DFT results

Crystal	Symmetry	Case	Method	Remark	Result	experiment
WTiS2Se2	P-6m2	-	optB88-vdW	without LO-TO splitting	highest Γ-point phonon frequency 401 cm⁻¹	-
In2Ga2AlSb5	I-4m2	-	DFT (LDA)	doubtful: it includes the strain energy of another functional's geometry	E$_{form}$ -0.12 eV/atom	-
CGeSi$_6$	Cm, no. 8	-	DFT (r2SCAN)	-	E$_{form}$ 0.15 eV/atom	-
NiAuSn	I4/mmm, no. 139	uniaxially strained by +1.5% along [100], zero transverse strain	SevenNet-0 (machine-learned potential)	without LO-TO splitting	highest Γ-point phonon frequency 175 cm⁻¹	-
InGaBr6	C2	-	optB86b-vdW	doubtful: it includes the strain energy of another functional's geometry	E$_{form}$ -1.07 eV/atom	-
SrNb$_2$Ir$_2$	I4/mmm, no. 139	-	DFT (PBEsol)	-	elastic modulus C$_{33}$ 195.2 GPa; elastic modulus C$_{44}$ 50.30 GPa; VRH Poisson's ratio 0.327; longitudinal acoustic velocity (polycrystalline average) 4.618 km/s; aggregate shear-wave velocity V$_S$ 2.340 km/s; θ$_D$ from elastic constants 283.9 K	-
Ba4As5P7	P1	-	rev-vdW-DF2	-	mixing energy relative to BaP$_3$ and BaAs$_3$ in the P21/c structure 18.06 meV/atom	-
Sc$_2$GaAlN$_4$	P3m1, no. 156	-	DFT (PBEsol)	-	E$_{form}$ -1.35 eV/atom	-
tetragonal germanium oxide	-	-	SOGGA11	-	atomic volume 9.5 Å^3/atom	volume 9.23 Å³/atom (diffraction)
Zr$_3$Ag$_2$PdAl$_3$	P-62m, no. 189	with the lattice vectors of Zr$_3$Rh$_2$PdAl$_3$	hybrid DFT (HSE06)	-	computed electronic band gap 0.00 eV	-
Cs$_3$Ag$_2$AuCl$_6$	C2/m, no. 12	-	rev-vdW-DF2	-	E$_{form}$ -1.25 eV/atom	-
CuBS2	I-42d	-	DFT (PBEsol)	-	computed minimum direct band gap 1.634 eV	optical gap 3.61 eV (at an unstated temperature, by diffuse reflectance, on a powder)
Mg$_4$Sc$_4$CoNi	Cmmm, no. 65	-	vdW-DF-cx	-	total magnetic moment per atom 0.04 Bohr magnetons per atom	-
Fr2CdH4	I4/mmm	-	hybrid DFT (HSE06)	doubtful: two programs disagree under PBEsol	lowest q = 0 optical phonon frequency ν$_{opt}$ (minus sign if imaginary) -188.7 cm⁻¹	-
Cs$_2$RbTlCl$_4$	I4/mmm, no. 139	-	DFT (PBEsol)	without LO-TO splitting	highest Γ-point phonon frequency 139 cm⁻¹	-
NaLa$_2$TlTe$_4$	P2/m, no. 10	-	vdW-DF3-opt2	-	atomic volume 35.7 Å^3/atom	-
PdAgO$_2$	Pmmm, no. 47	under biaxial strain of -1% in the (001) plane	DFT (r2SCAN)	without LO-TO splitting	highest Γ-point phonon frequency 544 cm⁻¹	-
Ga5AlP2Sb4	P3m1	-	DFT (PBEsol)	-	elastic modulus C$_{44}$ 30.15 GPa; VRH Poisson's ratio 0.261; calculated Vickers hardness (empirical relation) 5.042 GPa; longitudinal acoustic velocity (polycrystalline average) 4.559 km/s; aggregate shear-wave velocity V$_S$ 2.592 km/s; θ$_D$ from elastic constants 290.5 K	-
TiRhCu$_2$Al$_8$	P422, no. 89	-	DFT (r2SCAN)	-	E$_{form}$ -0.23 eV/atom	-
LaAlSeS	Pm, no. 6	under biaxial strain of +1.6% in the (001) plane	DFT (r2SCAN)	-	atomic volume 24.4 Å^3/atom	-
MoC	Cmcm	on the lattice of MoB	hybrid DFT (HSE06)	-	lowest q = 0 optical phonon frequency ν$_{opt}$ (minus sign if imaginary) 127.8 cm⁻¹	-
vanadium monoboride	I4$_1$/amd, no. 141	-	OFR2	-	DOS within ~0.2 eV of E$_F$ 0.336 states/eV per atom	-
RbLaO$_2$	R3m, no. 160	-	DFT (PBEsol)	-	G$_H$ 21.70 GPa; VRH-averaged elastic modulus E 58.77 GPa; elastic modulus C$_{11}$ 154.4 GPa; elastic modulus C$_{12}$ 56.27 GPa; elastic modulus C$_{13}$ 22.32 GPa	-
ordered ZnTe$_{0.75}$Se$_{0.25}$	Amm2, no. 38	-	PET-OMAD-S (machine-learned potential)	-	E$_{form}$ -0.40 eV/atom	-